First-principles data

We ran PBE on Ti2ZrC3 (No. 71) and found that its mean atomic volume is 11.2 A^3/atom. When WNbSe4 (No. 164) is calculated with PBE+D3(BJ), the lattice parameter a is 3.349 Å and the c lattice constant is 25.37 Å. When the (001) surface of YbSi (Cmcm) (7.7 Å film) is calculated with r2SCAN, the nearest-neighbor distance averaged over all atoms is 2.719 Å, the geometric slab thickness excluding atomic radii is 6.204 Å and the minimum nearest-neighbour distance is 2.354 Å. We ran PBEsol on Al2Sc5N7 (No. 12) and found that its lattice parameter a is 10.22 Å, its b is 3.081 Å and its c lattice constant is 9.345 Å. When the InAgTi2 (110) surface (No. 99) (9.3 Å film) is calculated with optB88-vdW, the near-Fermi-level density of states (DOS, window half-width ≈ 0.2 eV) is 1.192 states/eV per atom. We ran PW91 on a neutral vacancy on the Ga sublattice in GaScCu2O4 (No. 164) (32-atom cell, from the pure elements) (remark: doubtful: it includes the strain energy of another functional's geometry) and found that its energy of formation is 6.63 eV. When Ba2CaF6 (P-3m1) is calculated with WC, the electron effective mass m* is 0.49 mₑ. When Ir (Fm-3m) is measured, the product of resistivity and mean free path is 3.8 10⁻¹⁶ Ω m² (film, 295 K, by Fuchs' model, Fuchs-Sondheimer fit of resistivity against thickness). When fcc iridium is calculated with PBEsol, the near-Fermi-level density of states (DOS, window half-width ≈ 0.4 eV) is 0.942 states/eV per atom, the Drude plasma energy ħω_p averaged over directions is 10.69 eV and the (ρλ)_avg over directions is 3.679 10⁻¹⁶ Ω m². When the (010) surface of HfTiN (Cmmm) (7.5 Å film) is calculated with PBE, the near-Fermi-level density of states (DOS, window half-width ≈ 0.2 eV) is 0.958 states/eV per atom. When Sn2SSe (No. 166) is calculated with HSE06 (remark: doubtful: the step to a band edge, which was taken from another method's bands, may not hold here), the calculated Eg^dir is 0.371 eV. We ran optB86b-vdW on a 2D sheet of GeBiSbTe4 (No. 160) (2 layers) (remark: doubtful) and found that its ionization potential (IP) is 5.33 eV. We ran PBEsol on a (100)-oriented film of IrTiSi2 (about 8 Å thick (on the ordered crystal's own axes)) and found that its near-Fermi-level density of states (DOS, window half-width ≈ 0.2 eV) is 0.570 states/eV per atom. We ran PBEsol on a (110)-oriented film of cobalt disilicide (CoSi2) (about 8 Å thick, with W for the outermost Si) and found that its magnetic moment is 0.20 Bohr magnetons per atom. We ran PBE on a neutral vacancy on the Ga sublattice in GaAu2Li4As (No. 160) (32-atom cell, from the pure elements) (remark: doubtful: it includes the strain energy of another functional's geometry) and found that its energy of formation is 1.29 eV. When Ga2In2PAs2Sb (No. 25) is calculated with PBE (remark: doubtful: it includes the strain energy of another functional's geometry), the E_form is -0.21 eV per atom. We ran PBEsol on the Ta2NbV2C5 (001) surface (No. 71) (7.7 Å film) and found that its specific surface energy is 3.80 J m⁻². When the ZrHfSr2O6 (100) surface (No. 87) (5.7 Å film) is calculated with HSE06@PBE, the ionization potential (IP) is 6.50 eV. We ran PBEsol+D3(BJ) on AlGa2InO6 (No. 146) (remark: doubtful: it includes the strain energy of another functional's geometry) and found that its E_form is -2.18 eV per atom. Measurements on PbSe0.5Te0.5 (alloy, Fm-3m) find a band gap of 0.3 eV (300 K, optical gap). We ran PBE on Pb2SeTe (No. 166) and found that its calculated Eg^dir is 0.399 eV. We ran PBE on a neutral Sc vacancy in ScIn2AlN4 (C2/m) (32-atom cell, from the pure elements) (remark: doubtful: it includes the strain energy of another functional's geometry) and found that its energy of formation is 8.53 eV. When the InSc4N5 (110) surface (No. 139) (9.1 Å film) is calculated with HSE03, the calculated energy band gap is 1.75 eV. When a (110)-oriented film of iron rhodium (FeRh) (about 10 Å thick, with In for the outermost Fe) is calculated with LDA, the work function Φ is 4.47 eV. When a (001)-oriented film of Ta3GeSi5 (about 13 Å thick ({0001} on the underlying hexagonal axes), with Sn for the outermost Si) is calculated with PBE, the nearest-neighbor distance averaged over all atoms is 2.651 Å, the thickness between the outermost atoms is 13.83 Å and the nearest-neighbor distance between a substituted site and the rest of the film is 2.781 Å. When Bi2Ca (Cmcm) is measured, the volume is 30.82 Å³/atom (diffraction). When Bi2Ca (No. 63) is calculated with AM05, the mean atomic volume is 30.5 A^3/atom. When the (110) surface plane of ruthenia (RuO2) (No. 205) (6.8 Å film) is calculated with PBEsol, the specific surface energy is 1.90 J m⁻². Experimentally, HfO2 (phase not stated) has an electron affinity of 2.7 eV. We ran revTPSS on the rutile hafnium(IV) oxide (001) surface (4.8 Å film) and found that its conduction band minimum below the vacuum level is 1.90 eV. When a 2D sheet of 2H-WSSe (3 layers) is calculated with GLLB-SC, the hole effective mass (harmonic mean over directions) is 1.047 mₑ. We ran PET-MAD-S 1.6 (machine-learned potential) on B6AlInP4As4 (No. 1) and found that its incompressibility is 117 GPa. When the NiCo2Si6 (110) surface (No. 71) (6.1 Å film) is calculated with LDA, the specific surface energy is 1.61 J m⁻². As measured, the (110) surface of Rh (Fm-3m) has a work function of 4.8 eV ((110) face). When the fcc elemental rhodium (110) surface (8.0 Å film) is calculated with PBE, the work function Φ is 4.47 eV. When a (001)-oriented film of vanadium(IV) oxide (VO2) (about 7 Å thick) is calculated with PBE, the magnetic moment is 0.20 Bohr magnetons per atom. We ran HSE06 on the SnPdTh (110) surface (No. 216) (9.5 Å film) and found that its calculated energy band gap is 0.45 eV.